ordered MgSe₀.₁₂₅Te₀.₈₇₅ [P3m1, no. 156] by rVV10 (remark: doubtful: it includes the strain energy of another functional's geometry) -> formation enthalpy -0.90 eV/atom
chalcopyrite CuGaS₂ by HSE06 -> lowest q = 0 optical phonon frequency ν_opt (minus sign if imaginary) 80.27 cm-1
VTaMoRu [P4mm, no. 99] by GGA-PBEsol (remark: without LO-TO splitting) -> ω_max(Γ) 308 cm-1
HfRuP [P-62m] by GGA-PBEsol (remark: doubtful) -> electron-phonon resistivity at 300 K 160.8 micro-ohm cm
PdAl₂ [Fm3̄m, no. 225] by r²SCAN -> atomic volume 17.1 Å3/atom
Hf4Si2AsPTe4 [I-42m] by rVV10 -> electronic DOS in a window of about ±0.4 eV centered on the Fermi energy 0.246 states/eV per atom, Voigt–Reuss–Hill shear modulus 32.56 GPa, Hill-averaged Young's modulus 80.27 GPa, Γ-point frequency of the computational cell's topmost phonon branch 341.3 cm-1, ΔE_mix vs. P4̄m2 Hf₂SiAsTe₂ and P4̄m2 Hf₂SiPTe₂ 1.373 meV/atom, Poisson's ratio (Hill) 0.233
ScIn₂N₃ [Immm, no. 71] by r²SCAN -> lowest q = 0 optical phonon frequency ν_opt (minus sign if imaginary) 132.6 cm-1, isotropic average of the lattice thermal conductivity tensor at 300 K 13.30 W/mK, average lattice thermal conductivity of the isotopically pure crystal at 300 K 13.31 W/mK
CuScSe₂ [P3m1, no. 156] by rev-vdW-DF2 (remark: without LO-TO splitting) -> ω_max(Γ) 318 cm-1
D022 VAl₃, +0.5% biaxial strain in the (110) plane by HSE06 -> atomic volume 14.5 Å3/atom
LaY₂CuO₆ [Pm, no. 6] by r²SCAN -> mass per unit volume 5.889 g/cm^3, mean distance to the closest neighbouring atom 2.034 Å, cell parameter a 3.768 Å, lattice parameter b 5.460 Å, unit cell dimension c 6.704 Å, lattice parameter β (conventional cell) 103.2 °
KCaBN₂ [I4̄m2, no. 119] by GGA-PBEsol -> directional harmonic mean hole mass ⟨1/mh*⟩⁻¹ 3.230 m0
SrLaAgSn [F4̄3m, no. 216] by MACE-MPA-0 (machine-learned potential) -> lowest q = 0 optical phonon frequency ν_opt (minus sign if imaginary) 60.57 cm-1
ordered AgIn₀.₅Ga₀.₅O₂ [R3̄m, no. 166], 1 + 1 superlattice by GGA-PBEsol -> formation enthalpy -1.14 eV/atom
Zr₂HfNbSe₈ [C2/m, no. 12], +2% biaxial strain in the (100) plane by rVV10 -> electronic DOS in a window of about ±0.4 eV centered on the Fermi energy 0.387 states/eV per atom, strain-induced change in total energy 4.971 meV/atom, average in-plane stress (tensile positive) 1.530 GPa
Sr₂PbS₃ [P3̄m1, no. 164] by r2SCAN+SOC -> electron effective mass 0.39 m0
NbCu [P4/mmm, no. 123] by LDA -> electronic DOS in a window of about ±0.2 eV centered on the Fermi energy 0.832 states/eV per atom, mean carrier speed at the Fermi energy 5.226 10⁵ m/s
rock salt ScN, +3% biaxial strain in the (110) plane by r²SCAN -> atomic volume 11.9 Å3/atom; vs expt.: unstrained ScN (Fm-3m): volume = 10.94 Å³/atom (diffraction)
Zr₂TiN₃ [Immm, no. 71] by r²SCAN -> formation enthalpy -1.89 eV/atom
MoCo₅RhGa [Pmmm, no. 47] by LDA -> electronic DOS in a window of about ±0.4 eV centered on the Fermi energy 1.344 states/eV per atom, highest spin moment of any atom 0.002 μB
Ca2Pt3Si [R-3m] by GGA-PBEsol -> C33 238.1 GPa, C44 35.79 GPa, direction-averaged ωp 4.904 eV, intraband plasma frequency ωp (E ∥ ab) 3.934 eV, Drude plasma energy ħω_p along the c axis 6.418 eV, ⟨ρλ⟩ (orientational average) 12.80 10⁻¹⁶ Ω m²
Na₂LiRhCl₆ [R3, no. 146], +0.8% uniaxial strain along [0001] by r2SCAN+rVV10+SOC -> computed energy band gap 2.26 eV
NaCaBi [F-43m] by GGA-PBEsol -> bulk modulus B0 26 GPa
Cs₂CaMgBi₂ [P4̄m2, no. 115] by r2SCAN0 -> computed energy band gap 2.02 eV
InSn [P4/mmm, no. 123] by HSE06 -> atomic volume 27.4 Å3/atom